Formula, Symmetry, Functional, Result, expt.
IrFeLa₂Si₄, "Amm2, orthorhombic", DFT-r2SCAN, average partial charge on lanthanum by Bader partitioning 1.47 e; average partial charge on iron by Bader partitioning -0.06 e; average partial charge on iridium by Bader partitioning -1.89 e; average partial charge on silicon by Bader partitioning -0.25 e, -
PdMn₄S₈, "C2/m, monoclinic", DFT-r2SCAN, maximum ρλ over the transport axes 94.2 ×10⁻¹⁶ Ω m², -
PdCo₂NiTe₆, "R3, rhombohedral", DFT-r2SCAN, mean atomic volume 22 A^3/atom, -
IrNbCa, "P4/nmm, tetragonal", DFT-r2SCAN, mean interband ε″ (800–2500 nm) 15, -
Ir₃RhTi₄, "I4/mmm, tetragonal", DFT-r2SCAN, L* 79; CIELAB red-green coordinate a* -1; CIELAB yellow-blue coordinate b* 1; chroma (C*ab) 2, -
TiV2Si6, C222, DFT-r2SCAN, magnitude of the V quadrupole coupling constant 2.20 MHz; frequency of the uppermost V NQR line 0.425 MHz, -
Zn2(BO3)(OH), P21, r2SCAN shifted to the HSE06 gap, 589 nm refractive index along an indicatrix axis inclined at 41° to a 1.57; b-axis refractive index at 589 nm 1.64; n(589 nm) at 49° from c 1.65, -
Al₃V₂, "P4/m, tetragonal", DFT-r2SCAN, ratio of absorption cross-section to particle volume for a small sphere suspended in water at wavelengths of 400 to 700 nm 16 μm²/μm³; ratio of absorption cross-section to particle volume for a small sphere suspended in water at wavelengths of 700 to 1350 nm 5.6 μm²/μm³, -
Np₂URb₃S₆, "C2/m, monoclinic", r2SCAN+rVV10, hole eff. mass (a direction) 1.9 m_e; hole mass along the b-axis 2.0 m_e, -
SnGa₃Sr₂, "Fmmm, orthorhombic", DFT-r2SCAN, shear modulus μ 37.4 GPa; Young's modulus E 88.6 GPa; lateral contraction ratio ν 0.18; density 5.12 g/cm^3; bulk modulus B 44.5 GPa; universal elastic anisotropy index 0.57, -
AgFe₃C₄O₁₂, "R32, rhombohedral", r2SCAN+U, electric field gradient Vzz at Ag -3.48 ×10²¹ V/m²; quadrupole asymmetry parameter for silver 0.02; electric field gradient Vzz at Fe 13.4 ×10²¹ V/m²; quadrupole asymmetry parameter for iron 0.27, -
Cu₂Pt₈Ni, "C2/m, monoclinic", DFT-r2SCAN, maximum ρλ over the transport axes 16.5 ×10⁻¹⁶ Ω m²; degree of transport spin polarisation 16 %, -
Pd₃Mg, "I4/mmm, tetragonal", DFT-r2SCAN, unscreened Drude plasma frequency ħω_p 3.95 eV; quasi-static Q_LSPR (−ε1/ε2) at 633 nm 0.05; solar absorptance αs (opaque) 39 %; visible transmittance T_vis at a film thickness of 10 nm 22 %; bandwidth of hyperbolic dispersion 0.00 eV; mean interband ε″ (800–2500 nm) 38, -
Au₄Ba₃Si₄, "C2/m, monoclinic", DFT-r2SCAN, mean atomic volume 24 A^3/atom, -
TiMn₂Tl₂S₆, "C2/m, monoclinic", DFT-r2SCAN, mean atomic volume 22 A^3/atom, -
BaTaVO6, P3, DFT-r2SCAN, shear modulus μ 37.9 GPa; Young's modulus E 99.8 GPa; lateral contraction ratio ν 0.32; density 5.80 g/cm^3; bulk modulus B 82.9 GPa; universal elastic anisotropy index 2.0, -
Pd₃Sb, "Pmmn, orthorhombic", DFT-r2SCAN, maximum ρλ over the transport axes 17.7 ×10⁻¹⁶ Ω m², -
K₃ZnNO₃Cl₄, "Pnma, orthorhombic", DFT-r2SCAN, electron effective mass for density of states calculations 8.6 m_e; effective density of states in the conduction band at 300 K 6.4e+20 per cm³; energy difference between the first and second conduction bands 0.00 eV; effective mass of holes 7.0 m_e; valence band DOS mass 11 m_e; valence band effective density of states Nv at 300 K 8.7e+20 per cm³, -
C₁₀H₁₀CuN₂O₄, "P1̄, triclinic", r2SCAN+rVV10, electric field gradient Vzz at Cu -16.8 ×10²¹ V/m²; quadrupole asymmetry parameter for copper 0.04; magnitude of the Cu quadrupole coupling constant 89.6 MHz; frequency of the uppermost Cu NQR line 44.8 MHz, -
Mn2Pd8Te, Immm, DFT-r2SCAN, "free-carrier plasma frequency 3.29 eV; r.m.s. Fermi speed 4.39 ×10⁵ m/s; ρ0λ product 20.9 ×10⁻¹⁶ Ω m²; lowest Drude plasma frequency 3.01 eV; ωp,max 3.44 eV; ρλ product along the best axis 17.9 ×10⁻¹⁶ Ω m²", -
GaZn₃GdBaO₇, "P6₃mc, hexagonal", DFT-r2SCAN, magnetization 0.45 T, -
europium iron arsenide (EuFe₂As₂), "I4/mmm, tetragonal", DFT-HSE06, calculated band gap Eg 0.0 eV, "band gap 0 eV (tetragonal ThCr2Si2-type, metallic, no gap)"
Na₆W₆O₂₅Se₂, "C2, monoclinic", r2SCAN shifted to the HSE06 gap, long-wavelength index of refraction 2.03; ε∞ 4.12; refractive index at 589 nm 2.09; long-wavelength refractive-index anisotropy 0.053; birefringence Δn at 589 nm 0.072; Abbe's number 22, -
Au₃Mg₂Ca, "P4/mmm, tetragonal", DFT-r2SCAN, shear modulus μ 31.5 GPa; Young's modulus E 83.2 GPa; lateral contraction ratio ν 0.32; density 9.67 g/cm^3; bulk modulus B 76.0 GPa; universal elastic anisotropy index 0.65, -